DFT results

MVS gives CdLiNaO2 in #156 a computed direct gap E_g,dir of 1.758 eV.
mBJ predicts that wurtzite SiGe in P63mc (-2.4% biaxial strain in the (0001) plane) has a computed direct gap E_g,dir of 1.567 eV.
WC gives ordered Sc0.25Al0.75N in #156 (under biaxial strain of -2% in the (0001) plane) a computed direct gap E_g,dir of 2.842 eV.
SOGGA gives PbTl2HgBr4 in #12 (under biaxial strain of -2.25% in the (010) plane) a computed direct gap E_g,dir of 2.060 eV.
HISS gives ordered Sn0.5Ge0.5 in #187 a computed direct gap E_g,dir of 0.270 eV.
In the lab, unstrained Ta2BaO6 (tetragonal, P4/mbm) shows a band gap of 3.8 eV. r²SCAN predicts that Ta2BaO6 in #162 (under biaxial strain of +3% in the (11-20) plane) has a computed direct gap E_g,dir of 4.950 eV.
Experimentally, unstrained Cu2Sn0.5Si0.5S3 (alloy, Cc) has a band gap of 1.4 eV. DD-PBE0 gives SnCu4SiS6 in #8 (under biaxial strain of -1.2% in the (001) plane) a computed direct gap E_g,dir of 1.232 eV.
DD-r2SCANH gives Al2Si2O7 in C2/m (on the lattice of Sc2Si2O7) a computed direct gap E_g,dir of 7.561 eV.
HSE06 gives MoZnN2 in #186 (under biaxial strain of +2% in the (10-10) plane) (remark: doubtful) a computed direct gap E_g,dir of 1.817 eV.
AM05 gives ordered In0.25Al0.75N in #160 a computed direct gap E_g,dir of 1.323 eV.
HSE06 predicts that VAgF6 in #12 (+2% axial strain along [010] at fixed cross-section) has a computed direct gap E_g,dir of 2.148 eV.
PBE0-1/3 gives GaBAs2 in #115 a computed direct gap E_g,dir of 2.610 eV.
TASK predicts that Mg7S2Se3Te2 in #160 has a computed direct gap E_g,dir of 3.514 eV.
optB88-vdW predicts that GaInRb2H4 in #38 has a computed direct gap E_g,dir of 0.847 eV.
r2SCAN0 gives TiZrCa2O6 in #12 (at the lattice parameters of Sr2ZrTiO6) a computed direct gap E_g,dir of 5.344 eV.
DD-r2SCANH predicts that Sn2ZrHfS8 in #12 has a computed direct gap E_g,dir of 1.431 eV.